Crystal	Space group	System	Method	Remark	Result	expt.
cubic boron nitride(1 1 0)	-	7.7 Å thin film	PET-OMat-S (machine-learned potential)	-	γ_surf 2.80 J m-2	-
monoclinic Rb3CuO2	P2_1/c	-	GGA-PBEsol	-	heat of formation -1.06 eV atom⁻¹	-
tetragonal NiZn	-	-	DFT-LDA	-	density of states within about 0.4 eV of the Fermi energy 0.342 states/eV per atom	-
wurtzite magnesium telluride(10-10)	-	7.9 Å thin film	GGA-PBE	-	ionization potential (IP) 5.83 eV	-
trigonal Na2LiF3(10-10)	P-3m1	11.0 Å thin film	PBE+D4	-	ionization potential (IP) 6.65 eV	-
GaS	-	neutral Ga vacancy in a sheet, 36-atom cell	GGA-PBEsol	-	net μ_spin per cell 1 Bohr magnetons; largest local spin magnetic moment μ_spin 0.139 Bohr magnetons	-
tetragonal Ru2PtNi(1 1 0)	P4mm	9.5 Å thin film	r²SCAN	doubtful: it includes the strain energy of another functional's geometry	γ_surf 2.68 J m-2	-
trigonal Ni2In3	P-3m1	Cd incorporated on the In sublattice (6-fold site), 1 of 18 replaced	GGA-PBE	-	a-axis length 4.444 angstrom; lattice constant c 5.338 angstrom; ⟨d⟩ from the doped site to its 6 NNs 2.709 angstrom; volume change per atom -0.050 %	-
theta-tantalum mononitride	-	neutral N vacancy, (0001)-oriented, in-plane biaxial strain of -1%, supercell size 36 atoms	GGA-PBEsol	-	mean radial displacement of the defect's first coordination shell (positive outward) 0.006 angstrom; maximum host-atom displacement 0.012 angstrom	-
rock-salt tin monotelluride(1 1 0)	Fm-3m	4.5 Å thin film	HSE	-	calculated energy gap 1.36 eV	bulk SnTe (Fm-3m): band gap 0.2 eV
ThCu2Si2	I4/mmm	neutral Cu-on-Si antisite, 25-atom cell, from the pure elements	r²SCAN	-	ΔEf 0.70 eV	-
BiSI	Pnma	neutral S vacancy, 24-atom cell	HSE06@PBE	-	calculated largest energy gap near the Fermi level 2.138 eV; calculated electronic gap between occupied and empty levels 2.138 eV	undoped BiSI (Pnma): band gap 1.59 eV
TiSe	Pnma	(001) surface, 6.2 Å film	GGA-PBEsol	-	average nearest-neighbor distance ⟨dNN⟩ 2.525 angstrom; slab thickness d between the centres of the outermost atoms 5.114 angstrom; minimum atomic pair distance r_min 2.507 angstrom	-
rhombohedral Mg3InGaO6	R3m	N incorporated on the O sublattice (site 3 of 6), 1 of 18 replaced	GGA-PBE	-	net μ_spin per cell 1 Bohr magnetons; largest local spin magnetic moment μ_spin 0.740 Bohr magnetons	-
HfO2	-	(001) film, about 10 Å thick, with S for the outermost O	GGA-PBE	-	ionization potential (IP) 7.15 eV	-
rhombohedral Zr2Pt2GeSi	R3m	-	PET-OMat-S+D3(BJ) (machine-learned potential)	-	heat of formation -1.01 eV atom⁻¹	-